[HSE06] monoclinic AgMnO2 (silver manganese oxide) (C2/m), -1% biaxial strain parallel to (100) (remark: not the ground state): V/N = 12.6 Å^3/atom
[PET-OMat-S (machine-learned potential)] trigonal ordered Sn0.25Ge0.625Si0.125 (P3m1), +1.5% [0001] uniaxial strain: V/N = 26.8 Å^3/atom
[HSE06] trigonal Ba-Sr-Cd-Zn compound BaSrCd2Zn2 (P-3m1): V/N = 30.2 Å^3/atom
[r²SCAN+rVV10] Heusler AlRu2Nb, +1.5% [111] uniaxial strain: V/N = 14.6 Å^3/atom [measured: unstrained AlRu2Nb (Fm-3m): volume 14.43 Å³/atom (diffraction)]
[LDA] orthorhombic HgSnSe (mercury tin selenide) (Cmme), under 6 GPa: V/N = 22.5 Å^3/atom
[PBEsol] trigonal In3GaAl2As6 (indium gallium aluminum arsenide) (P3m1): V/N = 25.4 Å^3/atom
[LDA] stannite Cu2ZnGeSe4 (I-42m), -3.6% uniaxial strain along [100]: V/N = 20.8 Å^3/atom [measured: unstrained Cu2ZnGeSe4 (I-42m): volume 21.73 Å³/atom (diffraction)]
[MACE-MPA-0 (machine-learned potential)] trigonal Mg-La-Al compound Mg3LaAl8 (P3m1): V/N = 19.7 Å^3/atom